According to PET-OMat-S (machine-learned potential), ZrPdSi in P-62m (remark: without LO-TO splitting) has a highest phonon wavenumber at q = 0 (without LO–TO splitting) of 345 cm⁻¹. According to PET-MAD-S 1.6 (machine-learned potential), Ga$_2$Al$_4$N$_5$As in Cm (remark: without LO-TO splitting) has a highest phonon wavenumber at q = 0 (without LO–TO splitting) of 753 cm⁻¹. According to rev-vdW-DF2, AlInSi$_2$O$_6$ in P312 (remark: without LO-TO splitting) has a highest phonon wavenumber at q = 0 (without LO–TO splitting) of 754 cm⁻¹. According to PET-OMat-S (machine-learned potential), AgIn3As2Te2 in P-4m2 (remark: without LO-TO splitting) has a highest phonon wavenumber at q = 0 (without LO–TO splitting) of 198 cm⁻¹. At the PET-OMat-S (machine-learned potential) level, PuOs2Ge2 in I4/mmm (remark: without LO-TO splitting) shows a highest phonon wavenumber at q = 0 (without LO–TO splitting) of 257 cm⁻¹. According to MACE-MPA-0 (machine-learned potential), Co4Pd4Ni in I4/mmm (remark: without LO-TO splitting) has a highest phonon wavenumber at q = 0 (without LO–TO splitting) of 228 cm⁻¹. At the DFT-PBEsol level, Mg2CuInS4 in I-42m (remark: without LO-TO splitting) shows a highest phonon wavenumber at q = 0 (without LO–TO splitting) of 354 cm⁻¹. According to DFT-r2SCAN, CoAl$_2$ in Fm-3m (remark: without LO-TO splitting) has a highest phonon wavenumber at q = 0 (without LO–TO splitting) of 333 cm⁻¹. According to BEEF-vdW, Hf2WPt in P4/mmm (remark: without LO-TO splitting) has a highest phonon wavenumber at q = 0 (without LO–TO splitting) of 172 cm⁻¹. According to SevenNet-l3i5+D3(BJ) (machine-learned potential), Zn$_4$SnSiO$_8$ in P3m1 (remark: without LO-TO splitting) has a highest phonon wavenumber at q = 0 (without LO–TO splitting) of 847 cm⁻¹. According to SevenNet-l3i5 (machine-learned potential), LaAg3Sb2 in P-3m1 (remark: without LO-TO splitting) has a highest phonon wavenumber at q = 0 (without LO–TO splitting) of 116 cm⁻¹. At the PET-OMat-S (machine-learned potential) level, SrPb$_2$Te$_3$ in P-3m1 (remark: without LO-TO splitting) shows a highest phonon wavenumber at q = 0 (without LO–TO splitting) of 132 cm⁻¹. At the MACE-MPA-0+D3(BJ) (machine-learned potential) level, orthorhombic SiSe$_2$ ((001) in-plane biaxial strain of -1.5%) (remark: without LO-TO splitting) shows a highest phonon wavenumber at q = 0 (without LO–TO splitting) of 448 cm⁻¹. As measured, unstrained SiSe2 (bulk chain structure of edge-sharing tetrahedra, Ibam) has a highest zone-centre phonon of 515 cm⁻¹ (Raman). At the DFT-PBEsol level, Mg$_2$CuHg$_3$O$_6$ in C2/m (remark: without LO-TO splitting) shows a highest phonon wavenumber at q = 0 (without LO–TO splitting) of 632 cm⁻¹. According to MACE-MPA-0 (machine-learned potential), LiIr$_2$AgO$_6$ in R3 (remark: without LO-TO splitting) has a highest phonon wavenumber at q = 0 (without LO–TO splitting) of 558 cm⁻¹. According to SevenNet-l3i5 (machine-learned potential), LuInCr2O8 in P-3m1 (remark: without LO-TO splitting) has a highest phonon wavenumber at q = 0 (without LO–TO splitting) of 1016 cm⁻¹. According to SevenNet-l3i5 (machine-learned potential), Cr2BiTe6 in P-31m (remark: doubtful: it relaxed to a cell whose proportions differ from the given one's by over 8%; without LO-TO splitting) has a highest phonon wavenumber at q = 0 (without LO–TO splitting) of 205 cm⁻¹. According to PET-OMat-S (machine-learned potential), Rh$_3$NiAl$_6$ in Amm2 (remark: without LO-TO splitting) has a highest phonon wavenumber at q = 0 (without LO–TO splitting) of 378 cm⁻¹. According to DFT-r2SCAN, 4H-Ge in P6$_3$/mmc (remark: without LO-TO splitting) has a highest phonon wavenumber at q = 0 (without LO–TO splitting) of 297 cm⁻¹. Experiment gives Ge (Fd-3m) a highest zone-centre phonon of 301 cm⁻¹ (Raman spectroscopy). At the DFT-PBEsol level, Ba$_4$Ga in I4/m (remark: without LO-TO splitting) shows a highest phonon wavenumber at q = 0 (without LO–TO splitting) of 108 cm⁻¹. At the PET-MAD-S 1.6+D3(BJ) (machine-learned potential) level, C$_6$Al$_2$Cl$_{10}$N$_2$Te$_4$ in P-1 (remark: without LO-TO splitting) shows a highest phonon wavenumber at q = 0 (without LO–TO splitting) of 1421 cm⁻¹. According to SevenNet-l3i5 (machine-learned potential), V$_3$Mo$_5$ in Im-3m (remark: without LO-TO splitting) has a highest phonon wavenumber at q = 0 (without LO–TO splitting) of 233 cm⁻¹. At the MACE-MPA-0 (machine-learned potential) level, MnZnB in Cmmm (remark: without LO-TO splitting) shows a highest phonon wavenumber at q = 0 (without LO–TO splitting) of 799 cm⁻¹. According to PBEsol+D3, CO$_2$ in P4$_2$/mnm (at p = 1 GPa) (remark: without LO-TO splitting) has a highest phonon wavenumber at q = 0 (without LO–TO splitting) of 2364 cm⁻¹. As measured, CO2 (alpha-CO2 (cubic), Pa-3) has a highest zone-centre phonon of 2344 cm⁻¹ (film, 65 K, infrared transmission spectroscopy). At the PET-OMat-S (machine-learned potential) level, TiCoCuAl in F-43m (remark: without LO-TO splitting) shows a highest phonon wavenumber at q = 0 (without LO–TO splitting) of 309 cm⁻¹. According to DFT-PBEsol, CdS in P6$_3$mc (initial space group P63mc) (remark: without LO-TO splitting) has a highest phonon wavenumber at q = 0 (without LO–TO splitting) of 297 cm⁻¹. When CdS (F-43m) is measured, the highest zone-centre phonon is 246 cm⁻¹ (film, 4.1 nm, 100 K, in situ resonant Raman). At the MACE-MPA-0 (machine-learned potential) level, In$_2$Al$_2$SbAs$_3$ in P3m1 (remark: without LO-TO splitting) shows a highest phonon wavenumber at q = 0 (without LO–TO splitting) of 335 cm⁻¹. At the PET-OMat-S+D3(BJ) (machine-learned potential) level, POBr$_3$ in Aem2 (remark: without LO-TO splitting) shows a highest phonon wavenumber at q = 0 (without LO–TO splitting) of 1229 cm⁻¹. At the rVV10 level, C$_{18}$H$_{10}$Te$_4$ in P-1 (at p = 4.5 GPa) (remark: without LO-TO splitting) shows a highest phonon wavenumber at q = 0 (without LO–TO splitting) of 3187 cm⁻¹. At the PET-OMat-S (machine-learned potential) level, CoPt2PdSi4 in Pm (remark: without LO-TO splitting) shows a highest phonon wavenumber at q = 0 (without LO–TO splitting) of 422 cm⁻¹. At the rVV10 level, C8H12N4 in P-1 (at 0.5 GPa) (remark: without LO-TO splitting) shows a highest phonon wavenumber at q = 0 (without LO–TO splitting) of 3077 cm⁻¹. At the DFT-PBEsol level, NaBeAs in P6$_3$/mmc (remark: without LO-TO splitting) shows a highest phonon wavenumber at q = 0 (without LO–TO splitting) of 584 cm⁻¹.